Computed values

| formula | space group | system | theory | result | measured |
|---|---|---|---|---|---|
| SiTiN₂ | #166 | - | PBE | D_calc 4.976 g cm⁻³; average nearest-neighbor distance ⟨d_NN⟩ 1.990 Å; a-axis lattice constant 2.779 Å; c 15.56 Å; average of the 6 shortest interatomic distances from the Si site 1.907 Å | - |
| Al₂BAs₃ | #156 | - | r2SCAN | D_calc 4.032 g cm⁻³; average nearest-neighbor distance ⟨d_NN⟩ 2.273 Å; a-axis lattice constant 3.796 Å; c 19.11 Å; d_avg (As site to first-shell neighbours) 2.337 Å | - |
| zinc-blende SiSn | - | - | PBE | D_calc 4.364 g cm⁻³; average nearest-neighbor distance ⟨d_NN⟩ 2.627 Å; a-axis lattice constant 6.068 Å; shortest interatomic distance involving Sn 2.627 Å | - |
| W₃Ta | #10 | - | PBE | D_calc 18.35 g cm⁻³; average nearest-neighbor distance ⟨d_NN⟩ 2.774 Å; a-axis lattice constant 2.786 Å; unit cell dimension b 4.540 Å; c 5.323 Å; conventional unit cell angle β 100.1 degrees | - |
| HfVO₄ | #119 | started as Imm2 | PBEsol | D_calc 6.658 g cm⁻³; average nearest-neighbor distance ⟨d_NN⟩ 1.947 Å; a-axis lattice constant 3.840 Å; c 9.925 Å; shortest interatomic distance involving V 1.930 Å | - |
| yttrium palladium borocarbide (YPd₂B₂C) | #139 | - | PBEsol | D_calc 7.489 g cm⁻³; average nearest-neighbor distance ⟨d_NN⟩ 1.916 Å; a-axis lattice constant 3.728 Å; c 10.70 Å; average of the 4 shortest interatomic distances from the Pd site 2.217 Å | a = 3.71 Å |
| TaNbTe4 | P-3m1 | - | PBE+D3(BJ) | D_calc 8.539 g cm⁻³; average nearest-neighbor distance ⟨d_NN⟩ 2.788 Å; a-axis lattice constant 3.634 Å; c 26.66 Å; average of the 3 shortest interatomic distances from the Te site 2.788 Å | - |
| Hf2TiO6 | P-3m1 | - | PBE | D_calc 8.876 g cm⁻³; average nearest-neighbor distance ⟨d_NN⟩ 2.126 Å; a-axis lattice constant 3.552 Å; c 8.573 Å; average of the 8 shortest interatomic distances from the Ti site 2.122 Å | - |
| YAu2 | I4/mmm | - | PBE | D_calc 12.59 g cm⁻³; average nearest-neighbor distance ⟨d_NN⟩ 3.005 Å; a-axis lattice constant 3.749 Å; c 9.062 Å; average of the 10 shortest interatomic distances from the Au site 3.047 Å | a = 3.691, c = 8.959 Å (MoSi2 type) |
| HfSnO4 | Cmmm | - | r2SCAN | D_calc 8.128 g cm⁻³; average nearest-neighbor distance ⟨d_NN⟩ 2.071 Å; a-axis lattice constant 6.769 Å; unit cell dimension b 6.819 Å; c 3.198 Å; shortest interatomic distance involving Sn 2.066 Å | - |
| strontium disilicide (SrSi₂) | #213 | +1.5% biaxial strain in the (001) plane | PBEsol | D_calc 3.437 g cm⁻³; average nearest-neighbor distance ⟨d_NN⟩ 2.662 Å; shortest center-to-vertex distance in the Si coordination polyhedron 2.388 Å; longest Si bond length in the first coordination shell 2.393 Å; relative change in the (001) interplanar spacing -1.673 % | unstrained SrSi2 (P4332): density 3.401 g/cm³ (X-ray) |
| PdCd3 | Pm-3m | - | PBE | D_calc 9.519 g cm⁻³ | - |